Computed values

formula & space group & case & theory & result & expt. \\
\hline
orthorhombic LaAg$_4$Ga$_2$(010) slab & Cmmm & - & r²SCAN & γ$_{surf}$ 0.96 J/m² & - \\
trigonal In$_2$TeO$_6$ & P321 & - & HSE06 & calculated direct gap E$_g$^dir 3.09 eV & - \\
tetragonal GeV$_4$Se$_8$ & I$\bar{4}$m2 & - & r²SCAN & K$_0$ 58 GPa & - \\
monoclinic YTa$_3$O$_9$ & P2$_1$/m & - & DD-r2SCANH with spin-orbit coupling & bandgap difference (lowest direct − fundamental, DD-r2SCANH) 0.14 eV & - \\
monoclinic Mg$_2$SbN$_3$ & C2/m & temperature: 300 & r²SCAN & phonon thermal conductivity κ$_{ph}$ in the direction where it is highest, from the Boltzmann equation with r2SCAN at 300 K 14.90 W/m-K; isotopically pure average lattice thermal conductivity at 300 K (r2SCAN, BTE) 14.29 W/m-K; four-phonon scattering rate of heat-carrying phonons normalized to their total rate at 300 K (Boltzmann equation, r2SCAN functional) 3.8 %; phonon mean free path at which the normalized cumulative κ$_L$ reaches 0.5 (BTE with r2SCAN, T = 300 K) 88.1 nm; BTE-calculated LTC along the a axis at 300 K using r2SCAN 14.88 W/m-K; r2SCAN lattice thermal conductivity κ$_L$ in the b direction at 300 K from the phonon Boltzmann equation 14.49 W/m-K & - \\
YCu4In & F-43m & (111) surface & r²SCAN & γ$_{surf}$ 1.60 J/m² & - \\
tetragonal GdVO$_4$(100) slab & I4$_1$/amd & - & r2SCAN+U & IP 7.51 eV & - \\
hexagonal TiW$_3$P$_4$ & P$\bar{6}$m2 & - & r²SCAN & magnetic moment per atom 0.00 μB per atom & - \\
kesterite-type Cu$_2$ZnSnSe$_4$ & - & - & r2SCAN+rVV10 & density ρ 5.72 g/cm3; formation energy with respect to competing phases 8 meV atom⁻¹; atomisation energy per atom 3.49 eV atom⁻¹ & density = 5.62 g/cm³ (tetragonal, experimental) \\
BaPb(BO3)2 & R-3 & - & r2SCANh, of the electrons alone, at long wavelengths & optical anisotropy Δn 0.163; refractive index 1.826 & - \\
rhombohedral PbSiO$_3$ & R$\bar{3}$ & - & phonons at Γ and the response to a field (r2SCAN+rVV10) & zero-frequency dielectric constant ε(0) given to AMSET 8.7; effective polar optical phonon energy 68 meV & - \\
monoclinic Zr$_4$BN$_2$ & C2/m & - & r²SCAN & mean atomic volume 14.8 Å³/atom & - \\
tetragonal Sr$_2$GaNbO$_6$(211) slab & I4/m & - & r²SCAN & γ$_{surf}$ 1.35 J/m² & - \\
tetragonal Ga$_2$AlAs$_3$ & I$\bar{4}$m2 & - & r2SCAN+rVV10 & density ρ 4.80 g/cm3; formation energy with respect to competing phases 3 meV atom⁻¹; atomisation energy per atom 3.66 eV atom⁻¹ & - \\
monoclinic Ti$_8$C$_2$N$_3$ & C2/m & - & r²SCAN & clean-limit λ$_L$ (r2SCAN, SOC-corrected where applicable) 79 nm; ξ$_0$ (clean limit, r2SCAN + any SOC correction) 1171 nm; λ$_{ep}$⟨(ħω)²⟩ in r²SCAN, including any correction for spin–orbit coupling 626 meV²; logarithmic average phonon frequency ω$_{log}$ 33.5 meV & - \\
trigonal CaMg$_2$Bi$_2$ & P$\bar{3}$m1 & - & r²SCAN & BTE-calculated LTC along the a axis at 300 K using r2SCAN 4.67 W/m-K; r2SCAN lattice thermal conductivity κ$_L$ in the b direction at 300 K from the phonon Boltzmann equation 4.67 W/m-K; lattice thermal conductivity κ$_L$ in the c direction at 300 K from the phonon BTE with the r2SCAN functional 4.92 W/m-K; phonon mean free path at which the normalized cumulative κ$_L$ reaches 0.5 (BTE with r2SCAN, T = 300 K) 66.0 nm; isotopically pure average lattice thermal conductivity at 300 K (r2SCAN, BTE) 4.78 W/m-K; four-phonon scattering rate of heat-carrying phonons normalized to their total rate at 300 K (Boltzmann equation, r2SCAN functional) 11.7 % & thermal conductivity = 2.91 W/(m K) (polycrystal, 295 K, less the electrons' part, measured total less Wiedemann-Franz electronic part) \\
monoclinic Y$_6$PtS$_5$(11$\bar{1}$) slab & C2/m & - & r²SCAN & γ$_{surf}$ 1.03 J/m² & - \\
hexagonal Cs$_6$ScS$_4$ & P6$_3$mc & - & r2SCAN+rVV10, for the best-conducting or the mean polarisation & threshold energy for interband transitions to give ε″ = 1 (most conductive or averaged polarisation) 0.89 eV; energy ħω_pl of the lowest plasma resonance (highest-conductivity or mean polarisation) 0.46 eV & - \\
monoclinic Y$_6$IrS$_5$ & C2/m & - & r2SCAN, harmonic & lowest Γ-point optical phonon frequency (r2SCAN, negative if imaginary) 101 cm⁻¹; largest vibrational wavenumber at the Brillouin-zone centre (r2SCAN, LO shift omitted) 280 cm⁻¹; lowest cell-doubling phonon frequency (r2SCAN, negative if imaginary) 59 cm⁻¹; frequency of the leading phonon instability in r²SCAN (negative, 0 if no mode is unstable) 0 cm⁻¹; r²SCAN maximum phonon frequency ω$_{max}$ 281 cm⁻¹; mean vibrational frequency from the r²SCAN functional 178 cm⁻¹ & - \\
triclinic Bi$_3$Mo$_2$SbO$_{12}$ & P1 & - & perturbation theory (r2SCAN) & ion-clamped dielectric constant passed to AMSET 5.7 & - \\
tetragonal ThTiO$_4$ & I4$_1$/amd & - & HSE06 & calculated energy band gap 5.56 eV & - \\
La4Bi3Se & P2/c & - & r2SCAN+rVV10 & modulus of rigidity (G) 32 GPa; Young's modulus E 82 GPa & - \\
ZnAlSbTe & Pmn21 & - & HSE06 & calculated direct gap E$_g$^dir 2.14 eV & - \\
rhombohedral LiV$_3$O$_6$ & R3 & - & r²SCAN & modulus of rigidity (G) 65 GPa; Young's modulus E 172 GPa & - \\